| Crystal | Space group | System | Method | Remark | Result | measured |
|---|---|---|---|---|---|---|
| MnBr2 | P-3m1 | - | SCAN | in its own antiferromagnetic order | magnetic moment 0.00 μB/atom | - |
| LiEuPSe₄ | No. 40 | - | revPBE | - | theoretical least direct gap 0.19 eV | band gap 2.0 eV |
| D024 ZrPd3 | P63/mmc | - | MS2 | - | formation energy -0.85 eV/atom | formation enthalpy -337.6 kJ/mol (powder, direct synthesis calorimetry) |
| hexagonal ReB₂ | - | - | PBE+D3 | - | elastic constant C33 1063 GPa; elastic constant C44 277 GPa; elastic constant C66 250 GPa | C33 1023 GPa (hexagonal ReB2 type, 295 K, resonant ultrasound spectroscopy), C44 269 GPa (hexagonal ReB2 type, 295 K, resonant ultrasound spectroscopy), C66 241 GPa (hexagonal ReB2 type, 295 K, resonant ultrasound spectroscopy) |
| Mn3Sn | P63/mmc | - | r2SCANh | - | isotropic shear modulus 40.8 GPa; isotropic Young's modulus 102 GPa; isotropic Poisson's ratio 0.256; elastic constant C11 122 GPa; elastic constant C12 38.4 GPa; elastic constant C13 46.9 GPa | C13 18.1 GPa (hexagonal kagome, antiferromagnetic, single crystal, 300 K, resonant ultrasound spectroscopy) |
| α-Mn₂SiO₄ | - | - | vdW-DF3-opt2 | - | volume 11.5 Å³/atom | volume 11.62 Å³/atom (diffraction) |
| CdI2-type GeI₂ | - | lattice parameters and atomic positions from r2SCAN+rVV10 | DD-r2SCANH with spin-orbit coupling | - | theoretical band gap 2.69 eV | band gap 2.59 eV (optical measurement) |
| antiferroelectric KCN | - | - | PBE, Reuss's bound, as under hydrostatic pressure | - | bulk modulus 15 GPa | KCN (NaCl type, Fm-3m): bulk modulus 14.3 GPa |
| magnesite (MgCO₃) | No. 167 | - | MS2 | - | isotropic shear modulus 71.4 GPa; isotropic Young's modulus 178 GPa; isotropic Poisson's ratio 0.246; elastic constant C11 270 GPa; elastic constant C12 75.2 GPa; elastic constant C13 60.4 GPa | shear modulus 68 GPa (magnesite, single crystal, 298 K, isotropic average), Young's modulus 169.7 GPa (magnesite), Poisson's ratio 0.251 (calcite type, 298 K, Hill average from measured single-crystal stiffnesses, ultrasonic pulse), C11 259 GPa (magnesite, 298 K), C12 75.6 GPa (magnesite), C13 58.8 GPa (magnesite) |
| Pb2Nb2O3(SeO3)4 | C2/c | on the r2SCAN structure | HSE | - | theoretical least direct gap 3.88 eV | - |
| geikielite (MgTiO₃) | - | - | r²SCAN | - | formation energy -3.24 eV/atom | formation enthalpy -1572 kJ/mol (powder, 298 K, quoted from thermochemical tables) |
| Rb₃Nb₂AsSe₁₁ | No. 9 | - | HSE | - | lattice constant a 15.292 Å; lattice constant b 13.819 Å; lattice constant c 10.195 Å; cell angle β 98.41 degrees | - |
| HgCr₂S₄ | No. 227 | - | HSEsol | - | spin moment of Cr 2.83 μB | ordered moment 2.71 μB (for Cr, 4.2 K) |
| ThRh3 | Pm-3m | - | GGA-PBE | - | volume 17.6 Å³/atom | volume 17.82 Å³/atom (diffraction) |
| VCl₃ | No. 148 | - | r2SCAN+D3 | - | theoretical least direct gap 0.86 eV | VCl3 (R-3): band gap 2.08 eV (film, 1 layer, 4.3 K, scanning tunnelling spectroscopy) |
| NaSb | No. 14 | - | HSE | - | formation energy -0.40 eV/atom | formation enthalpy -64 kJ/mol (298 K, thermochemical tables) |